r2SCAN+rVV10 gives ScSiSe3 (space group R-3) (at a temperature of 600 K) a lattice thermal conductivity (κ_l) along [100] of 5.2 W/m·K, a b-axis lattice thermal conductivity of 5.2 W/m·K and a lattice thermal conductivity along the c axis of 0.85 W/m·K.
r²SCAN predicts that V3Sn (space group Pm-3n) (at 300 K) has a phonon thermal conductivity of 24 W/m·K, a lattice thermal conductivity κ_l in the absence of isotopic disorder of 25 W/m·K, a κ_ph with boundary scattering for 100 nm grains of 13 W/m·K, a phonon thermal diffusivity D_ph of 9.9 mm²/s, a ρc_v of 2.42 MJ/(m³ K) and a heat-capacity-weighted anharmonic phonon linewidth as a percentage of frequency of 0.29.
r²SCAN gives Cs2IrTe3O12 (space group C2/m) (at a temperature of 300 K) a lattice thermal conductivity (κ_l) along [100] of 3.5 W/m·K, a b-axis lattice thermal conductivity of 4.1 W/m·K and a lattice thermal conductivity along the c axis of 3.7 W/m·K.
r²SCAN gives CaMgSi (space group Pnma) (at a temperature of 600 K) a lattice thermal conductivity (κ_l) along [100] of 2.9 W/m·K, a b-axis lattice thermal conductivity of 2.9 W/m·K and a lattice thermal conductivity along the c axis of 2.7 W/m·K.
Measurements on NbO2 (I41/a) find a thermal conductivity of 3 W/(m K) (film, 68 nm, in the basal plane, 295 K, time-domain thermoreflectance) and a thermal conductivity of 2.9 W/(m K) (film, 52 nm, along c, 295 K, time-domain thermoreflectance). r²SCAN predicts that NbO2 (space group C2) (at 300 K) (remark: metallic, and in good metals electrons carry most of the heat; the lattice part leaves out scattering by electrons, so may be too high) has a lattice thermal conductivity (κ_l) along [100] of 6.1 W/m·K, a b-axis lattice thermal conductivity of 6.6 W/m·K and a lattice thermal conductivity along the c axis of 5.2 W/m·K.
r2SCAN+rVV10 gives MgHgSn2As4 (space group I-4) (at a temperature of 600 K) a lattice thermal conductivity (κ_l) along [100] of 1.1 W/m·K, a b-axis lattice thermal conductivity of 1.1 W/m·K and a lattice thermal conductivity along the c axis of 0.95 W/m·K.
r2SCAN+U predicts that LiMnVF6 (space group P4_2nm) (at a temperature of 300 K) has a phonon thermal conductivity of 2.4 W/m·K, a lattice thermal conductivity κ_l in the absence of isotopic disorder of 2.4 W/m·K, a κ_ph with boundary scattering for 100 nm grains of 2.2 W/m·K, a phonon thermal diffusivity D_ph of 0.81 mm²/s, a ρc_v of 3.00 MJ/(m³ K) and a heat-capacity-weighted anharmonic phonon linewidth as a percentage of frequency of 6.4.
r²SCAN predicts that Sr2CaAlO4F (space group Fmmm) (at a temperature of 300 K) has a lattice thermal conductivity (κ_l) along [100] of 2.3 W/m·K, a b-axis lattice thermal conductivity of 2.4 W/m·K and a lattice thermal conductivity along the c axis of 2.3 W/m·K.
r2SCAN+U predicts that MnO(SeO4) (space group C2/c) (at 300 K) has a lattice thermal conductivity (κ_l) along [100] of 6.1 W/m·K, a b-axis lattice thermal conductivity of 7.0 W/m·K and a lattice thermal conductivity along the c axis of 10 W/m·K.
r2SCAN+rVV10 gives Mg3TeSe2 (space group Cc) (at 300 K) a phonon thermal conductivity of 9.6 W/m·K, a lattice thermal conductivity κ_l in the absence of isotopic disorder of 10 W/m·K, a κ_ph with boundary scattering for 100 nm grains of 4.7 W/m·K, a phonon thermal diffusivity D_ph of 7.1 mm²/s, a ρc_v of 1.35 MJ/(m³ K) and a heat-capacity-weighted anharmonic phonon linewidth as a percentage of frequency of 0.70.
r2SCAN+rVV10 gives In4GeSb2Te (space group I-42m) (at a temperature of 600 K) a lattice thermal conductivity (κ_l) along [100] of 2.7 W/m·K, a b-axis lattice thermal conductivity of 2.7 W/m·K and a lattice thermal conductivity along the c axis of 2.5 W/m·K.
r2SCAN+rVV10 gives BiGa2Se4 (space group P4/nnc) (at 300 K) a phonon thermal conductivity of 3.1 W/m·K, a lattice thermal conductivity κ_l in the absence of isotopic disorder of 3.1 W/m·K, a κ_ph with boundary scattering for 100 nm grains of 1.8 W/m·K, a phonon thermal diffusivity D_ph of 2.1 mm²/s, a ρc_v of 1.46 MJ/(m³ K) and a heat-capacity-weighted anharmonic phonon linewidth as a percentage of frequency of 1.3.